Experimentally, InSb (F-43m) has a volume of 33.98 Å³/atom (diffraction). With PBE+D3(BJ), we obtain for zincblende InSb (F-43m) a volume of 35.5 A^3/atom. Calculations on Al3PAs2 (P3m1) (-0.5% (0001) biaxial strain) with GW (G0W0@PBE) yield a calculated smallest direct gap of 3.096 eV. When LaHg (Pm-3m) is measured, the melting point is 1100 °C (congruent). With DFT-PBEsol, we obtain for CsCl-type LaHg a density of states N(E) averaged over approximately EF ± 0.2 eV of 1.355 states/eV per atom, an average Fermi velocity of 3.554 10⁵ m/s and a melting temperature Tm of 1449 K. Calculations on TiPdZn2 (Fm-3m) (under uniaxial strain of +1.6% in the [110] direction) with DFT-PBEsol yield a volume of 14.1 A^3/atom. With GFN1-xTB (tight binding), we obtain for ordered Si0.5Ge0.5 (P3m1) (under uniaxial strain of +1% in the [1-100] direction) a volume of 23.3 A^3/atom. In the lab, TiO2 (phase not stated) shows a density of 4.25 g/cm³ (theoretical density). With DFT-PBE, we obtain for TiO2 (P3_121) an a-axis length of 5.751 Å, a c-axis length of 6.319 Å, a theoretical density of 2.199 g cm⁻³ and an average nearest-neighbor distance of 1.820 Å. Calculations on ordered Ta0.5Nb0.5Mo (C2/m) with DFT-PBEsol yield a ⟨d⟩ from the Mo site to its 8 NNs of 2.768 Å. Calculations on Mn2SSe (P-6m2) with SevenNet-l3i5 (machine-learned potential) (remark: doubtful: it relaxed to a cell whose proportions differ from the given one's by over 8%) yield an E_f of -0.43 eV/atom. With DFT-PBEsol, we obtain for Zr2TiGeO8 (Cm) a calculated smallest direct gap of 3.555 eV. With DFT-PBE, we obtain for a sheet of Cu2WS2Se2 (remark: doubtful) a valence band maximum below the vacuum level of 5.54 eV. Calculations on La2ScAlO6 (P4/mmm) (at 4.5 GPa) with optB86b-vdW yield an effective mass of electrons of 0.61 m0. Measurements on unstrained Ni3Fe (Pm-3m) find a volume of 11.14 Å³/atom (diffraction). With EAM (force field), we obtain for Ni3Fe (I4/mmm) (-2.4% biaxial strain in the (001) plane) a volume of 10.3 A^3/atom. Calculations on Ba2TaSnO6 (P4/mmm) (-1.2% (100) biaxial strain) with DFT-PBEsol yield a c-axis length of 8.329 Å, a theoretical density of 7.812 g cm⁻³, an average nearest-neighbor distance of 2.197 Å, a shortest Ba–X distance (X in the first shell) of 2.899 Å, a d_max from Ba to its first coordination shell of 2.970 Å and a strain along the (100) plane normal of 0.606 %. With DFT-PBE, we obtain for Pb2ZrNbO6 (P4/mmm) a density of states N(E) averaged over approximately EF ± 0.2 eV of 0.339 states/eV per atom. With PET-MAD-S 1.6+D3(BJ) (machine-learned potential), we obtain for Ba2ZrTiO6 (Amm2) (-1% (100) biaxial strain) a lowest optical phonon frequency at Γ (imaginary shown as negative) of 96.59 1/cm. Calculations on Sc3Tl (Pm-3m) with LDA+U (remark: without LO-TO splitting) yield a highest optical phonon frequency at Γ of 236 1/cm. Calculations on zincblende TaN with DFT-PBE (remark: doubtful: it includes the strain energy of another functional's geometry) yield a ΔE relative to P-62m of 493.9 meV per atom. Experimentally, unstrained LiAl (NaTl type, Fd-3m) has a band gap of 0 eV (metallic, no gap). With DFT-PBEsol, we obtain for β-LiAl (Fd-3m) (+2% biaxial strain in the (111) plane) a calculated band-gap energy of 0.00 eV. With DFT-PBEsol, we obtain for Pb2GaNbO6 (P4/mmm) a calculated smallest direct gap of 1.153 eV. With DFT (r2SCAN), we obtain for Na2Y2Mn3O10 (I4/mmm) a net spin moment of 0.53 μ_B/atom. Calculations on ordered GaP0.5As0.5 (P3m1) (at 1.5 GPa) with DFT (r2SCAN) yield a volume of 21.3 A^3/atom. With DFT-PBEsol, we obtain for TaAg (P4/nmm) a calculated band-gap energy of 0.00 eV. With LDA+SOC, we obtain for gray antimony (Sb) (at 1 GPa) (remark: doubtful) a density of states N(E) averaged over approximately EF ± 0.2 eV of 0.078 states/eV per atom. Experiment gives Cu (Fm-3m) a volume of 11.50 Å³/atom (diffraction). With EAM (force field), we obtain for Cu (I4/mmm) a volume of 11.8 A^3/atom.